Computed values

compound; symmetry; case; functional; remark; result; measured
InAg2AsS4; No. 82; -; hybrid DFT (HSE06); -; calculated energy gap 1.78 eV; -
SiH4; C2/c; -; r2SCAN+D3(BJ); doubtful: two programs disagree under rev-vdW-DF2; V/N 12.1 Å³/atom; -
PdRb2H6; No. 225; biaxial ε∥ = +0.5%, (001) plane; PET-OMat-S+D3(BJ) (machine-learned potential); -; "strain energy Es 0.072 meV per atom; mean in-plane stress σ∥ (positive = tensile) 0.134 GPa"; -
La2SiBr2; No. 164; -; rev-vdW-DF2; -; V/N 32.9 Å³/atom; -
NiIrP; No. 129; -; DFT (r2SCAN); -; "density of states within about 0.2 eV of the Fermi energy 0.092 states/eV per atom; G_Hill 81.36 GPa; polycrystalline Young's modulus (Hill) 220.8 GPa; elastic tensor component C11 340.0 GPa; elastic tensor component C12 187.1 GPa; elastic tensor component C13 205.8 GPa"; -
Au3Cu7; C2/m; -; DFT (PBEsol); -; V/N 13.1 Å³/atom; -
Mo11W; No. 71; -; PET-MAD-S 1.6 (machine-learned potential); -; V/N 15.8 Å³/atom; -
IrCo5Ag2; Amm2; +0.5% uniaxial strain along [001]; hybrid DFT (HSE06); doubtful: the run may have ended in a false, metastable or unconverged electronic or spin state; magnetization M 1.43 μB/atom; -
Sc6TeS4; C2/m; -; DFT (r2SCAN); -; density of states within about 0.4 eV of the Fermi energy 0.572 states/eV per atom; -
Pd2V2GeSi; No. 26; -; PET-OMat-S (machine-learned potential); without LO-TO splitting; highest-frequency Γ mode without LO–TO splitting 396 cm^-1; -
CuInO; No. 166; -; optB86b-vdW+U; doubtful: the average over energy may be far from the value at the Fermi level itself, and can even change the other way; density of states within about 0.4 eV of the Fermi energy 0.170 states/eV per atom; -
ZrTiO4; P-421m; +2% uniaxial strain along [001]; DFT-LDA; doubtful; effective mass of electrons 1.17 m0; -
Cr2P2O7 (chromium(II) diphosphate); No. 12; -; DFT (r2SCAN); -; magnetization M 0.73 μB/atom; -
Nb2Ru2C3; No. 12; biaxial ε∥ = +1%, (010) plane; DFT (r2SCAN); -; "maximum first-shell bond length around carbon 2.261 Å; strain along the (010) plane normal -0.773 %"; -
ZnHg4Se2Te3; No. 160; -; BEEF-vdW; -; ΔHf -0.12 eV atom⁻¹; -
2Ha-tantalum diselenide; -; -; HSE06+D3(BJ); -; V/N 20.7 Å³/atom; volume = 21.58 Å³/atom (diffraction)